Simulation summary

SiSe2 (silicon diselenide) (P3121, #152), +0.5% biaxial strain in the (0001) plane | GGA-PBEsol | E_strained − E_unstrained 0.079 meV atom⁻¹ | mean biaxial stress (tension positive) 0.300 GPa
Mn-Ga compound MnGa4 (Im-3m, #229), +2.4% biaxial strain in the (001) plane | MACE-MPA-0 (machine-learned potential) | E_strained − E_unstrained 8.407 meV atom⁻¹ | mean biaxial stress (tension positive) 3.022 GPa
CsCl-type cesium iodide | GGA-PBE | volume per atom 51.7 Å3/atom; vs lab value: volume = 47.62 Å³/atom (diffraction)
GeSc2Te4 (I-4m2) | GGA-PBEsol | volume per atom 28.0 Å3/atom
Hf2TiCN2 (Imm2, #44) | GGA-PBEsol | N(E) within ~0.2 eV of E_F 0.312 states/eV per atom
NbTe2, sheet | PW91 | N(E) within ~0.2 eV of E_F 1.119 states/eV per atom
InBAsSb (R3m, #160) | PBE+D3(BJ) | elastic stiffness c44 33.19 GPa | Poisson's ratio (Voigt–Reuss–Hill average) 0.257 | empirically predicted hardness H_V 6.067 GPa | polycrystalline longitudinal elastic wave velocity v_l 4.625 km s⁻¹ | shear sound speed (polycrystalline) 2.643 km s⁻¹ | Θ_D (elastic) 306.3 K
Ge2SeTe (R-3m, #166), at 1.5 GPa | GGA-PBEsol (remark: doubtful: the gap is so narrow that the bands may be crossed or inverted) | computed smallest direct gap 0.027 eV
Al2TeSe (R3m, #160) | MACE-MPA-0+D3(BJ) (machine-learned potential) | volume per atom 27.2 Å3/atom
PbBr2 (lead bromide), sheet | HSEsol | computed smallest direct gap 3.990 eV
C3Si2 (R3m, #160), +1.5% biaxial strain in the (0001) plane, other dimensions held | PET-OMAD-S (machine-learned potential) | E_strained − E_unstrained 7.619 meV atom⁻¹ | mean biaxial stress (tension positive) 8.085 GPa
Heusler TiFe2Sn, -1.5% biaxial strain in the (001) plane | LDA (remark: without LO-TO splitting) | highest phonon wavenumber at q = 0 (without LO–TO splitting) 298 1/cm
Ag-Cu-Al compound AgCuAl2 (P4/mmm, #123) | MACE-MPA-0 (machine-learned potential) (remark: without LO-TO splitting) | highest phonon wavenumber at q = 0 (without LO–TO splitting) 230 1/cm
strontium gallium tin hydride (SrGaSnH) (P3m1, #156), on the lattice of SrGaGeH | WC (remark: doubtful: the gap is so narrow that the bands may be crossed or inverted) | computed smallest direct gap 1.132 eV
nickel manganese telluride (NiMn2Te4) (Fd-3m, #227) | LDA | computed energy gap 0.00 eV
InSe (indium monoselenide) (P63/mmc, #194) | GGA-PBE | formation energy per atom -0.43 eV/atom; vs lab value: InSe (phase not stated): formation enthalpy = -120 kJ/mol
titanium molybdenum nitride (TiMoN2) (P63/mmc, #194), at 12 GPa | GGA-PBEsol | lowest Γ-point phonon frequency excluding acoustic modes (imaginary reported as negative) 141.1 1/cm
TiNiSi (F-43m) | GGA-PBEsol | elastic stiffness c44 108.8 GPa | Poisson's ratio (Voigt–Reuss–Hill average) 0.255 | polycrystalline longitudinal elastic wave velocity v_l 7.554 km s⁻¹ | shear sound speed (polycrystalline) 4.335 km s⁻¹ | Θ_D (elastic) 594.9 K
hafnium zirconium nitride (HfZrN2) (P4/mmm, #123), +3% biaxial strain in the (100) plane | PET-OMAD-S (machine-learned potential) | volume per atom 12.0 Å3/atom
RbLiSO (P3m1, #156) | r2SCAN0 | computed smallest direct gap 2.932 eV
Mo2SeTe3 (P3m1, #156), -3% uniaxial strain along [0001], other dimensions held | rev-vdW-DF2 | average nearest-neighbor distance 2.667 Å | shortest Se–neighbor distance in the first coordination shell 2.565 Å | distance from selenium to the furthest atom in its first coordination sphere 2.565 Å
wolframite nickel tungstate | r²SCAN (remark: not the ground state) | shortest O–neighbor distance in the first coordination shell 1.801 Å | distance from oxygen to the furthest atom in its first coordination sphere 2.119 Å
Be4Se3S (P-43m, #215), -2% biaxial strain in the (111) plane | GGA-PBE | lattice constant a 5.051 Å | calculated density 3.932 g/cc | average nearest-neighbor distance 2.152 Å | shortest S–neighbor distance in the first coordination shell 2.116 Å | distance from sulfur to the furthest atom in its first coordination sphere 2.147 Å | ε_zz (z normal to the (111) plane) 0.778 %
Sb2SeTe2, sheet, +3% uniaxial strain along a shortest lattice vector | GGA-PBE | average nearest-neighbor distance 3.006 Å | thickness t measured between outermost atomic centres 7.015 Å | shortest Te–neighbor distance in the first coordination shell 2.999 Å | distance from tellurium to the furthest atom in its first coordination sphere 3.020 Å | in-plane transverse strain -0.693 %
AuGaS2 (P-6m2) | LDA | volume per atom 21.9 Å3/atom
CoNiSi (F-43m) | PW91 | net magnetic moment μ 0.36 μB per atom
Pd-Ni compound PdNi (P-6m2, #187) | GGA-PBEsol | volume per atom 12.8 Å3/atom
Th-Au compound ThAu2 (P6/mmm, #191), at 4.5 GPa | r²SCAN | N(E) within ~0.2 eV of E_F 0.545 states/eV per atom | average band velocity magnitude at E_F 5.345 10⁵ m/s
potassium copper molybdenum nitride (KCuMoN2) (P-4m2, #115), -1% uniaxial strain along [100] | vdW-DF2 | N(E) within ~0.2 eV of E_F 0.648 states/eV per atom | E_strained − E_unstrained 0.537 meV atom⁻¹ | axial stress under uniaxial loading (tensile positive) -1.085 GPa
magnesium zinc oxide (MgZn3O4) (P3m1, #156) | r²SCAN | computed smallest direct gap 1.670 eV; vs lab value: MgZn3O4 (alloy, P63mc): band gap = 3.83 eV (film, optical absorption)
CrS2 (P-3m1) | HSEsol | maximum site-projected spin moment 2.689 Bohr magnetons
Sn3Ge3N8 (R3) | GLLB-SC | electron effective mass 0.15 m_e